{"compound": "CdZn₂S₂Se", "space_group": "I4̄m2, tetragonal", "system": "+2% uniaxial strain along [100], other dimensions held", "method": "optB88-vdW", "theoretical smallest direct gap [eV]": 0.996}
{"compound": "zirconium nitride iodide", "space_group": "R3̄m, rhombohedral", "system": "-1% biaxial strain in the (0001) plane", "method": "PBE+D3(BJ)", "volume [Å³/atom]": 20.3}
{"compound": "Fe3Co2Pd7", "space_group": "P-4m2", "method": "PBEsol", "magnetic moment [μB/atom]": 1.27}
{"compound": "Si₂CO₆", "space_group": "C222, orthorhombic", "method": "PBE", "formation energy [eV/atom]": -1.99}
{"compound": "InFeO₃", "space_group": "Pm3̄m, cubic", "method": "PBEsol", "formation energy [eV/atom]": -1.11}
{"compound": "NaAgO", "space_group": "F4̄3m, cubic", "method": "PBEsol", "lattice constant a [Å]": 5.592, "density [g/cm³]": 5.577, "mean distance to the nearest neighbour [Å]": 2.422}
{"compound": "Mg₂AsI", "space_group": "P3m1, trigonal", "system": "-2.25% biaxial strain in the (10-10) plane", "method": "PET-OMat-S (machine-learned potential)", "volume [Å³/atom]": 26.4}
{"compound": "RbLaRu₂O₆", "space_group": "P4/mmm, tetragonal", "method": "optB86b-vdW", "remark": "doubtful: it includes the strain energy of another functional's geometry", "formation energy [eV/atom]": -1.92}
{"compound": "AsTe", "space_group": "Fm3̄m, cubic", "system": "-0.5% biaxial strain in the (111) plane", "method": "PET-OMat-S (machine-learned potential)", "energy relative to the unstrained cell [meV/atom]": 0.244, "mean in-plane stress, positive in tension [GPa]": -0.266}
{"compound": "TiMoC₂", "space_group": "P4/mmm, tetragonal", "system": "on the lattice of TiZrC2", "method": "PET-OMAD-S (machine-learned potential)", "elastic constant C44 [GPa]": 121.4, "Poisson's ratio (Hill average)": 0.235, "longitudinal speed of sound in a polycrystal [km/s]": 7.200, "transverse speed of sound in a polycrystal [km/s]": 4.236, "elastic Debye temperature [K]": 620.8}
{"compound": "HfO2", "space_group": "P42/nmc", "system": "+2% uniaxial strain along [001], other dimensions held", "method": "PBE0@PBE", "theoretical band gap [eV]": 7.20, "experimental value": "unstrained HfO2 (phase not stated): band gap = 5.65 eV (indirect)"}
{"compound": "GeSi11", "space_group": "P-4m2", "system": "+3.6% biaxial strain in the (001) plane, other dimensions held", "method": "PBE", "mean distance to the nearest neighbour [Å]": 2.431, "shortest distance from Si to its first shell of neighbours [Å]": 2.426, "longest distance from Si to its first shell of neighbours [Å]": 2.464}
{"compound": "B₄N₃As", "space_group": "Pmm2, orthorhombic", "method": "PBE+D3(BJ)", "volume [Å³/atom]": 10.9}
{"compound": "MoCoGe", "space_group": "P6̄2m, hexagonal", "method": "MACE-MPA-0 (machine-learned potential)", "elastic constant C44 [GPa]": 104.6, "Poisson's ratio (Hill average)": 0.353, "longitudinal speed of sound in a polycrystal [km/s]": 5.723, "transverse speed of sound in a polycrystal [km/s]": 2.727, "elastic Debye temperature [K]": 385.9}
{"compound": "MgCdZn₂O₄", "space_group": "P3m1, trigonal", "system": "-3% uniaxial strain along [1-100]", "method": "PBEsol", "volume [Å³/atom]": 12.8}
{"compound": "silver sulfide", "space_group": "Cmcm, orthorhombic", "system": "-1% biaxial strain in the (001) plane", "method": "r2SCAN", "energy relative to the unstrained cell [meV/atom]": 1.367, "mean in-plane stress, positive in tension [GPa]": -1.054}
{"compound": "W₂Mo₂S₃Se₅", "space_group": "Pm, monoclinic", "system": "+2.4% biaxial strain in the (001) plane, other dimensions held", "method": "PBE+D3(BJ)", "hole mass (harmonic mean over directions) [m_e]": 0.762, "energy relative to the unstrained cell [meV/atom]": 16.06, "mean in-plane stress, positive in tension [GPa]": 5.526}
{"compound": "VSiC₂", "space_group": "P3m1, trigonal", "method": "r2SCAN", "remark": "doubtful", "density of states within about 0.2 eV of the Fermi level [states/eV per atom]": 0.207}
{"compound": "VNbC₂", "space_group": "R3̄m, rhombohedral", "method": "PBE", "volume [Å³/atom]": 10.2}
{"compound": "Si2AsP", "system": "sheet", "method": "PBEsol", "ionization potential [eV]": 5.66}
{"compound": "CaNi2Cd3", "space_group": "Cmcm", "method": "PBE", "volume [Å³/atom]": 19.6}
{"compound": "zinc metastannate", "space_group": "P2/c, monoclinic", "system": "-3% biaxial strain in the (001) plane", "method": "PBE", "lowest optical phonon at the zone centre (negative if imaginary) [cm⁻¹]": 51.84}
{"compound": "W₄MoC₅", "space_group": "Cm, monoclinic", "system": "-1% uniaxial strain along [010]", "method": "r2SCAN", "lattice constant a [Å]": 7.611, "lattice constant b [Å]": 2.887, "lattice constant c [Å]": 9.910, "density [g/cm³]": 14.25, "mean distance to the nearest neighbour [Å]": 2.195, "shortest distance from W to its first shell of neighbours [Å]": 2.192}
{"compound": "Au₂Bi", "space_group": "Fd3̄m, cubic", "system": "at 0.5 GPa", "method": "rVV10", "theoretical band gap [eV]": 0.00, "experimental value": "Au2Bi (Fd-3m) at ambient pressure: band gap = 0 eV (a metal, no gap)"}
{"compound": "Mg₃Ni₂O₆", "space_group": "R3̄c, rhombohedral", "method": "PBE+U", "lattice constant a [Å]": 8.703, "lattice constant c [Å]": 10.06}
{"compound": "TbRh₄Co", "space_group": "Cmcm, orthorhombic", "method": "PBE", "volume [Å³/atom]": 16.1}
{"compound": "Rb3K3Au2O2", "space_group": "P-4m2", "method": "revPBE+D3(BJ)", "remark": "doubtful: the gap is so narrow that the bands may be inverted", "hole mass (harmonic mean over directions) [m_e]": 1.149}
{"compound": "rock-salt CsF", "space_group": "Fm-3m", "system": "+4.5% biaxial strain in the (001) plane, other dimensions held", "method": "PBEsol", "mean distance to the nearest neighbour [Å]": 2.980, "shortest distance from F to its first shell of neighbours [Å]": 2.980, "longest distance from F to its first shell of neighbours [Å]": 3.114}
{"compound": "InPS₄", "space_group": "I4̄, tetragonal", "method": "PBEsol+D3(BJ)", "theoretical band gap [eV]": 2.30, "experimental value": "band gap = 3.44 eV"}
{"compound": "Ta₅Ge₃", "space_group": "I4/mcm, tetragonal", "system": "+1.2% biaxial strain in the (001) plane", "method": "PBE", "density of states within about 0.4 eV of the Fermi level [states/eV per atom]": 0.381}
{"compound": "GaAlP₂", "space_group": "R3m, rhombohedral", "method": "GFN1-xTB (tight binding)", "remark": "without LO-TO splitting", "highest zone-center phonon [cm-1]": 371}
{"compound": "Sn2SiGeO8", "space_group": "Immm", "method": "PBE", "transverse speed of sound in a polycrystal [km/s]": 4.230, "elastic Debye temperature [K]": 636.7}